Computed values

* In2MnZnF6 (space group Fm-3m), -1% axial strain in the [110] direction: HSEsol calculated E_gap 3.6 eV
* Sn5S2Se2Te (space group R3m), in the unit cell of Pb5S2Se2Te: HSE06 hybrid DFT calculated minimum vertical band gap 0.530 eV
* Sn3Se4 (space group C2/m), -3% biaxial strain parallel to (001): r2SCAN meta-GGA cell length a 15.03 Å, unit cell dimension b 3.908 Å, length of lattice vector c 7.276 Å, theoretical density 5.822 g/cm3, mean NN distance 2.786 Å, shortest center-to-vertex distance in the Se coordination polyhedron 2.768 Å
* V7Ag (space group Im-3m): r2SCAN meta-GGA bulk modulus B_0 188 GPa
* LiNaBi2Te4 (space group Cmmm): DFT (PBEsol) atomic volume 30 Å3/atom
* SnC (space group R-3m): TPSS density of states within about 0.2 eV of the Fermi energy 0.137 states/eV per atom
* high-temperature hexagonal barium monoaluminate, +1.2% biaxial strain parallel to (0001): optPBE-vdW calculated minimum vertical band gap 3.965 eV; vs experimental value: BaAl2O4 (P63): optical gap 6.5 eV (roughly, at 10 K, by ultraviolet excitation spectroscopy, on a powder)
* In4AlPSb4 (space group R3m): r²SCAN+SOC (remark: doubtful: it includes the strain energy of another functional's geometry) ΔE_f -0.2 eV/atom
* Fe4CoNi2 (space group Fmm2): HSE06 hybrid DFT density of states within about 0.2 eV of the Fermi energy 0.323 states/eV per atom, spin polarisation near the Fermi level -35.05 %, largest on-site spin moment 3.048 μ_B
* BaFeSbO6 (space group P312): r2SCAN meta-GGA atomic volume 15 Å3/atom
* SiGe7 (space group P-4m2), 1.5 GPa: GFN1-xTB (tight binding) (remark: doubtful: the gap is so narrow that the bands may be crossed or inverted) calculated E_gap 0.1 eV
* Sc2In3Ga2N7 (space group I4mm), 4 GPa: PET-OMat-S (machine-learned potential) atomic volume 12 Å3/atom
* NpSb (neptunium antimonide) (space group P4/mmm): HSE06 hybrid DFT (remark: doubtful: it relaxed to a cell whose proportions differ from the given one's by over 8%) net spin moment 2.2 μB/atom
* PbO2 (lead(IV) oxide) (space group Pnma): r2SCAN meta-GGA atomic volume 13 Å3/atom; vs experimental value: PbO2 (P42/mnm): volume 13.88 Å³/atom (diffraction)
* Ga5Al2Sb7 (space group I-4m2), +1.2% axial strain in the [001] direction: HSE06 hybrid DFT cell length a 4.333 Å, length of lattice vector c 43.46 Å, theoretical density 5.106 g/cm3, mean NN distance 2.665 Å, shortest center-to-vertex distance in the Sb coordination polyhedron 2.662 Å, longest Sb–neighbour distance in the first coordination sphere 2.673 Å
* LiNbO3-type ZnSnO3 (space group R3c), +1.5% biaxial strain in the (11-20) plane: BEEF-vdW directionally averaged hole effective mass (harmonic mean) 2.599 m₀, strain energy E_s 3.942 meV per atom, average in-plane stress (tensile positive) 3.707 GPa
* MoMnPt4Al2 (space group P4mm): AM05 (remark: doubtful: it includes the strain energy of another functional's geometry) ΔE_f -0.5 eV/atom
* MnFeCoNi (space group Pmmm), 3 GPa: DFT (PBEsol) cell length a 3.455 Å, unit cell dimension b 3.467 Å, length of lattice vector c 3.474 Å, theoretical density 9.114 g/cm3, mean NN distance 2.447 Å
* Ca2FeRh3 (space group R-3m): DFT (PBEsol) (remark: not the ground state) calculated E_gap 0.0 eV
* YSc2AlC (space group P4/mmm): WC density of states within about 0.2 eV of the Fermi energy 0.293 states/eV per atom
* PbCd2Se2Te (space group P3m1), in the unit cell of PbMg2Se2Te: HSE06 hybrid DFT (remark: doubtful) calculated minimum vertical band gap 1.122 eV
* Ca2HgO2I2 (space group C2/m): MS2 (remark: doubtful) directionally averaged hole effective mass (harmonic mean) 0.875 m₀
* TiTa2S2Se4 (space group P3m1): DFT-LDA density of states within about 0.2 eV of the Fermi energy 0.728 states/eV per atom
* C28H30O2S2 (space group P-1), 3 GPa: DD-PBE0 calculated E_gap 1.9 eV